First-principles data

Q: What does DFT-PBEsol give for ScIn3S6 (space group P21/m)?
A: The incompressibility is 72 GPa.

Task: estimate the MACE-MPA-0 (machine-learned potential) result for the Ag-Sn-Bi compound AgSnBi (space group R-3m, rhombohedral).
Answer: incompressibility 28 GPa

Q: What does DFT-r2SCAN give for the Fe-Co-Pd compound Fe<sub>2</sub>Co<sub>2</sub>Pd (space group I4/mmm, tetragonal)?
A: The incompressibility is 187 GPa.

Q: What does PET-OMat-S (machine-learned potential) give for PdAg<sub>2</sub>Y<sub>3</sub>Si<sub>2</sub>Ge (space group Amm2, orthorhombic)?
A: The incompressibility is 89 GPa.

Task: estimate the DFT-r2SCAN result for Ca<sub>6</sub>SeTe<sub>2</sub>S<sub>3</sub> (space group C2, monoclinic).
Answer: incompressibility 50 GPa

Q: What does PET-MAD-S 1.6 (machine-learned potential) give for the Mg-Zn-Al compound MgZn<sub>2</sub>Al<sub>2</sub> (space group I4/mmm, tetragonal)?
A: The incompressibility is 72 GPa.

Task: estimate the DFT-PBEsol result for Ta2Nb3Fe (space group Cm).
Answer: incompressibility 203 GPa

Task: estimate the DFT-HSE06 result for the Pt-Pd-Cu compound Pt<sub>4</sub>PdCu<sub>7</sub> (space group P-3m1, trigonal).
Answer: incompressibility 181 GPa

Q: What does optB88-vdW give for the gallium selenide GaSe (space group Fm-3m, cubic)?
A: The incompressibility is 56 GPa.
When GaSe (P-6m2) is measured, the bulk modulus is 28.6 GPa (the Reuss average, which is a lower bound, from measured elastic constants).

Q: What does MACE-MPA-0 (machine-learned potential) give for SrMgAg5 (space group I-4m2)?
A: The incompressibility is 52 GPa.

Q: What does SevenNet-0 (machine-learned potential) give for the mercury zinc sulfide HgZn<sub>2</sub>S<sub>3</sub> (space group R3m, rhombohedral)?
A: The incompressibility is 59 GPa.

Q: What does EAM (force field) give for the Ti-Ta-Mo compound TiTaMo<sub>2</sub> (space group P4mm, tetragonal)?
A: The incompressibility is 199 GPa.

Task: estimate the PET-OMat-S (machine-learned potential) result for SrCa8Pd6 (space group R-3).
Answer: incompressibility 38 GPa

Task: estimate the DFT-PBEsol result for the magnesium cadmium zinc oxide MgCdZnO<sub>3</sub> (space group P2/m, monoclinic).
Answer: incompressibility 160 GPa

Q: What does PET-OMat-S (machine-learned potential) give for the Ta-V-Nb compound Ta<sub>3</sub>V<sub>3</sub>Nb (space group R-3, rhombohedral)?
A: The incompressibility is 171 GPa.

Task: estimate the DFT-PBEsol result for TaV3Ga2C2 (space group P3m1).
Answer: incompressibility 192 GPa

Q: What does DFT-r2SCAN give for Ba3CaAu2O4Cl2 (space group Pm)?
A: The incompressibility is 48 GPa.

Q: What does PET-OMat-S+D3(BJ) (machine-learned potential) give for YSc2InN4 (space group P2/m)?
A: The incompressibility is 184 GPa.

Task: estimate the DFT-r2SCAN result for the La-Cu-Au compound La<sub>2</sub>Cu<sub>5</sub>Au (space group Amm2, orthorhombic).
Answer: incompressibility 78 GPa

Task: estimate the PET-OMAD-S (machine-learned potential) result for BiKSTe (space group R3m, rhombohedral).
Answer: incompressibility 30 GPa

Q: What does vdW-DF2 give for the calcium tin selenide CaSnSe<sub>2</sub> (space group P4/mmm, tetragonal)?
A: The incompressibility is 43 GPa.

Task: estimate the DFT (LDA) result for AgIn3P2Te2 (space group P-4m2).
Answer: incompressibility 59 GPa

Q: What does PET-MAD-S 1.6 (machine-learned potential) give for the strontium gold tin sulfide SrAu<sub>2</sub>SnS<sub>4</sub> (space group I222, orthorhombic)?
A: The incompressibility is 28 GPa.

Q: What does MACE-MPA-0 (machine-learned potential) give for Hf5CuZn4 (space group P4/mmm)?
A: The incompressibility is 110 GPa.

Q: What does DFT-r2SCAN give for RbKAsOF<sub>5</sub> (space group Imm2, orthorhombic)?
A: The incompressibility is 22 GPa.

Task: estimate the DFT-PBEsol result for the gallium vanadium oxide GaVO<sub>4</sub> (space group Cmcm, orthorhombic).
Answer: incompressibility 104 GPa

Q: What does PET-OMat-S (machine-learned potential) give for the Cu-Ag-Al compound CuAg<sub>4</sub>Al<sub>4</sub> (space group I4/mmm, tetragonal)?
A: The incompressibility is 90 GPa.

Task: estimate the DFT-PBEsol result for the Ta-Ag compound Ta<sub>3</sub>Ag<sub>2</sub> (space group I4/mmm, tetragonal).
Answer: incompressibility 181 GPa

Q: What does PET-OMat-S (machine-learned potential) give for Al<sub>2</sub>Ga<sub>2</sub>Te<sub>3</sub>Se<sub>3</sub> (space group P1, triclinic)?
A: The incompressibility is 26 GPa.

Q: What does PET-OMat-S+D3(BJ) (machine-learned potential) give for the scandium gallium aluminum nitride ScGaAl<sub>2</sub>N<sub>4</sub> (space group Pm, monoclinic)?
A: The incompressibility is 174 GPa.

Q: What does revPBE0 give for the cesium magnesium chloride Cs<sub>2</sub>MgCl<sub>4</sub> (space group I4/mmm, tetragonal)?
A: The incompressibility is 14 GPa.

Task: estimate the SevenNet-l3i5 (machine-learned potential) result for Zn<sub>3</sub>Mg<sub>2</sub>S<sub>2</sub>Te<sub>3</sub> (space group R3m, rhombohedral).
Answer: incompressibility 46 GPa